[MACE-MPA-0 (machine-learned potential)] SrSnNbTiO6 (F-43m): volume = 13.1 Å³ per atom
[GFN1-xTB (tight binding)] 10H-carborundum (P3m1), -3.6% uniaxial deformation along [0001]: volume = 11.0 Å³ per atom [experimental value: unstrained SiC (P3m1): volume = 10.34 Å³/atom (diffraction)]
[MACE-MPA-0 (machine-learned potential)] MnRh6Co (P-6m2), -1.2% uniaxial deformation along [1-100]: volume = 13.6 Å³ per atom
[PBEsol] BiVTe4 (P2/m), -1.2% biaxial strain in the (001) plane: volume = 28.1 Å³ per atom
[PBEsol] LaIr3 (R-3m), +3% uniaxial deformation along [1-100]: volume = 18.3 Å³ per atom
[PBEsol] Pb4SnS2Te3 (C2/m), -1% biaxial strain in the (001) plane: volume = 29.5 Å³ per atom
[PBE] CdIn4As4O (R3m): volume = 27.2 Å³ per atom
[PBEsol] hcp Pd (P63/mmc): volume = 14.7 Å³ per atom [experimental value: Pd (Fm-3m): volume = 14.71 Å³/atom (diffraction)]
[LDA] SrHfCu10 (P6/mmm), +1.5% biaxial strain in the (10-10) plane: volume = 13.7 Å³ per atom
[PBE+SOC] AlBNP (P3m1): volume = 11.6 Å³ per atom
[MACE-MPA-0+D3(BJ) (machine-learned potential)] NaLiTaNbO6 (R3), +3.6% uniaxial deformation along [0001]: volume = 12.5 Å³ per atom
[LDA] wurtzite zinc monoselenide: volume = 21.5 Å³ per atom [experimental value: volume = 22.39 Å³/atom (diffraction)]